MACE-MPA-0 (machine-learned potential) run on L12 PdFe3 (space group Pm-3m) finished: shear modulus (Hill average) = 39.59 GPa, Young's modulus (Hill average) = 108.5 GPa, elastic constant C11 = 156.9 GPa, elastic constant C12 = 130.2 GPa, elastic constant C44 = 78.61 GPa, Poisson's ratio (Hill average) = 0.370
LDA run on ordered HgBr0.5I0.5 (space group I4mm), under biaxial strain of +2% in the (110) plane finished: theoretical band gap = 1.02 eV
PET-OMat-S (machine-learned potential) run on TaP (space group P-6m2), under biaxial strain of +1.2% in the (0001) plane finished: energy relative to the unstrained cell = 4.573 meV/atom, mean in-plane stress, positive in tension = 3.766 GPa
PBE+D3(BJ) run on Cu2NF (space group P-4m2) finished: density of states within about 0.2 eV of the Fermi level = 0.325 states/eV per atom, mean Fermi velocity = 3.480 10⁵ m/s
SevenNet-0 (machine-learned potential) run on ScYN2 (space group C2/m), ε_[100] = +1.6%, uniaxial finished: lowest optical phonon at the zone centre (negative if imaginary) = 139.4 cm⁻¹
PBE run on AlCuOSe (space group R3m) finished: formation energy = -0.93 eV/atom
PBEsol run on AlInO3 (space group P6_3/mmc), ε_[0001] = -0.5%, uniaxial finished: lowest optical phonon at the zone centre (negative if imaginary) = 91.62 cm⁻¹, mean electronic relative permittivity = 3.948, long-wavelength refractive index (mean over directions) = 1.987, birefringence (extraordinary less ordinary index) = -0.053
PBEsol+D3(BJ) run on ZnSiPBi (space group R3m), at 2 GPa (remark: doubtful: the k-mesh, or the interpolation on it, may be too coarse) finished: density of states at the Fermi level = 0.607 states/eV per atom, mean Fermi velocity = 5.261 10⁵ m/s
PBE run on rutile MoO2 (space group P42/mnm), started as rutile finished: volume = 11.6 Å³/atom; vs experiment: volume 11.02 Å³/atom (diffraction)
PBE run on MoHf5CN5 (space group P3m1), under 8 GPa finished: density of states within about 0.4 eV of the Fermi level = 0.357 states/eV per atom
HSE06@PBE run on CdI2, sheet, biaxial strain ε∥ = +1% finished: theoretical band gap = 3.39 eV
AM05 run on TiCrCN (space group R3m) finished: net magnetic moment = 0.24 μB/atom
PBEsol run on ZnAc2Ge (space group Fm-3m), fixed Ac2ZnSn cell finished: elastic constant C44 = 19.04 GPa, Poisson's ratio (Hill average) = 0.287, longitudinal speed of sound in a polycrystal = 2.705 km/s, transverse speed of sound in a polycrystal = 1.478 km/s, elastic Debye temperature = 156.6 K
CHGNet 0.3.0 (machine-learned potential) run on Ti (space group Im-3m) (remark: doubtful: the cell is unstable against strain in DFT) finished: elastic constant C11 = 65.72 GPa, elastic constant C12 = 73.64 GPa, elastic constant C44 = 16.12 GPa
rev-vdW-DF2 run on ordered Hg0.25Cd0.75S0.5Te0.5 (space group P3m1) finished: volume = 31.1 Å³/atom
SevenNet-0 (machine-learned potential) run on Sr2TiRuO6 (space group I4/m), +3% uniaxial strain along [001] finished: volume = 12.5 Å³/atom
PBE+U run on CuCoCrF6 (space group P42nm) finished: formation energy = -2.38 eV/atom
r2SCAN run on ordered BaHf0.5Zr0.5O3 (space group Fm-3m), under 3 GPa finished: mean electron effective mass = 0.50 m_e
PBEsol run on CoRuV2Si2 (space group R-3m), under biaxial strain of -0.5% in the (0001) plane finished: lattice constant a = 3.751 Å, lattice constant c = 20.95 Å, density = 6.205 g/cm³, mean distance to the nearest neighbour = 2.381 Å, shortest distance from Ru to its first shell of neighbours = 2.432 Å, longest distance from Ru to its first shell of neighbours = 2.553 Å
AM05 run on PbV3Ge4 (space group Amm2) (remark: doubtful: it includes the strain energy of another functional's geometry) finished: formation energy = 0.28 eV/atom
LDA (VWN) run on Ru7Pt (space group Im-3m), on the lattice of Ru7Co finished: theoretical band gap = 0.00 eV
PET-MAD-S 1.6 (machine-learned potential) run on ordered NbMoGe0.5Si3.5 (space group P4mm) finished: volume = 14.1 Å³/atom
MS2 run on Mg6S4SeTe (space group P3m1) (remark: doubtful: it includes the strain energy of another functional's geometry) finished: formation energy = -1.39 eV/atom
MACE-MPA-0 (machine-learned potential) run on Zr2HfBa3O9 (space group Cmmm) finished: volume = 15.2 Å³/atom
PBEsol run on GeBiSbS4 (space group I-4m2), at 4 GPa finished: lattice constant a = 5.392 Å, lattice constant c = 10.52 Å, density = 5.774 g/cm³, mean distance to the nearest neighbour = 2.647 Å, shortest distance from Bi to its first shell of neighbours = 2.696 Å, longest distance from Bi to its first shell of neighbours = 2.764 Å
GW (G0W0 from LDA) run on tetragonal HfO2, under biaxial strain of -3% in the (001) plane finished: theoretical band gap = 6.55 eV; vs experiment: unstrained HfO2 (amorphous): band gap 5.7 eV (electron energy loss spectroscopy)
r2SCAN run on Co2VTi (space group Pmm2) finished: density of states within about 0.2 eV of the Fermi level = 1.148 states/eV per atom, mean Fermi velocity = 2.373 10⁵ m/s
PBE+D3(BJ) run on BiTeCl (space group P6_3mc) (remark: without LO-TO splitting) finished: highest zone-center phonon frequency = 194 cm-1
PET-OMat-S (machine-learned potential) run on beta-PbO2 (space group P42/mnm), +1.6% uniaxial strain along [110], other dimensions held finished: energy relative to the unstrained cell = 2.591 meV/atom, uniaxial stress, positive in tension = 3.412 GPa
PBEsol run on Ru2P (space group P-62m) finished: formation energy = -0.41 eV/atom
PBE+D3(BJ) run on W3NbSe5Te3 (space group Cm), under biaxial strain of +3% in the (100) plane (remark: doubtful) finished: density of states within about 0.4 eV of the Fermi level = 0.279 states/eV per atom
PBE run on ordered In0.25Ga0.75Sb (space group Pm), ε_[001] = -3%, uniaxial finished: longest distance from Sb to its first shell of neighbours = 2.847 Å, mean transverse strain = 0.761 %